DFT results

ZrPtSe<sub>4</sub> (P2/m), in the TiPtSe<sub>4</sub> lattice by LDA (remark: doubtful) => density of states within about 0.2 eV of the Fermi energy 0.172 states/eV per atom
TiTaC2 (P4/mmm) by r²SCAN (remark: without LO-TO splitting) => maximum zone-center phonon frequency (no LO-TO splitting) 626 cm^-1
15R-SiC (R3m), +0.5% biaxial strain in the (0001) plane by BLYP+D3(BJ) => electron effective mass m* 0.37 m₀; vs measured: unstrained SiC (15R, R3m): electron mass = 1 m_e
HfMoS<sub>4</sub> (Cm) by PBE+D3(BJ) => mean atomic volume 18.8 Å3/atom
Ag2H6SeSO10 (P1) by PBEsol (remark: doubtful) => m<sub>h</sub>* (harmonic average over directions) 3.794 m₀
ordered In<sub>0.75</sub>Ga<sub>0.25</sub>P (P-43m) by PBE+D3 => calculated smallest direct gap 0.969 eV; vs measured: In0.75Ga0.25P (P63mc): band gap = 1.6 eV (nanostructure, 10 K, photoluminescence assigned to band-to-band emission)
ScGe<sub>2</sub>SbTe<sub>5</sub> (P3m1) by LDA => mean atomic volume 27.8 Å3/atom
NbSe<sub>2</sub>, two-dimensional structure by PBE => electron work function 5.54 eV
Hf3SSe5 (P3m1), at 2 GPa by PET-OMAD-S+D3(BJ) (machine-learned potential) (remark: without LO-TO splitting) => maximum zone-center phonon frequency (no LO-TO splitting) 318 cm^-1
CoZnO2 (P3m1), -3% biaxial strain in the (0001) plane, other dimensions held by LDA (remark: not the ground state; doubtful: the average over energy may be far from the value at the Fermi level itself, and can even change the other way) => density of states within about 0.2 eV of the Fermi energy 0.510 states/eV per atom
NbO<sub>2</sub> (I4<sub>1</sub>/amd), ε = +3% along [001], all other strain components zero by MACE-MPA-0 (machine-learned potential) => strain energy E<sub>s</sub> 7.249 meV/atom, σ<sub>uniaxial</sub> (tensile > 0) 6.175 GPa
ZrO2 (Pbcn) by LDA => calculated smallest direct gap 4.160 eV; vs measured: ZrO2 (monoclinic, P21/c): smallest direct gap = 5.3 eV (electron energy loss spectroscopy)
TaO2 (Pa-3) by HSE06 => calculated band gap E<sub>g</sub> 0.00 eV; vs measured: TaO2 (P42/mnm): band gap = 0.3 eV (film, spectroscopic ellipsometry)
cinnabar CdTe, in the HgTe lattice by PBEsol => calculated smallest direct gap 0.205 eV; vs measured: unstrained CdTe (F-43m): band gap = 1.49 eV (300 K)
KHg3NiF9 (P-6c2) by r²SCAN => largest atomic spin magnetic moment 1.760 Bohr magnetons
ZrSiC<sub>2</sub> (R3m), +1.2% (0001) biaxial strain by PBEsol (remark: doubtful) => static dielectric constant 20.4
CuPt-ordered GaP<sub>0.5</sub>As<sub>0.5</sub> (R3m), +2% biaxial strain in (0001), no Poisson relaxation by GFN1-xTB (tight binding) => strain energy E<sub>s</sub> 8.279 meV/atom, ⟨σ<sub>∥</sub>⟩ (tension positive) 2.750 GPa
ordered ZrSi<sub>0.5</sub>Ge<sub>0.5</sub> (Pmn2<sub>1</sub>) by TPSS => density of states within about 0.2 eV of the Fermi energy 0.233 states/eV per atom
InS, two-dimensional structure, +0.8% in-plane uniaxial strain perpendicular to the shortest lattice vector by LDA (remark: doubtful) => m<sub>h</sub>* (harmonic average over directions) 2.477 m₀
ordered WS<sub>1.75</sub>Te<sub>0.25</sub> (Cm), ε = +1.6% along [100], all other strain components zero by GFN1-xTB (tight binding) => electron effective mass m* 0.96 m₀
Ga5PAs4 (Cm) by TPSS => electron effective mass m* 0.04 m₀
GeTiO3 (Amm2) by HSE06 => calculated smallest direct gap 3.513 eV
MgB2ZrO6 (R-3) by PBEsol (remark: doubtful: it includes the strain energy of another functional's geometry) => heat of formation -2.86 eV/atom
AlB3N2P2 (P3m1), at 0.5 GPa by PBE+D3(BJ) => calculated band gap E<sub>g</sub> 0.00 eV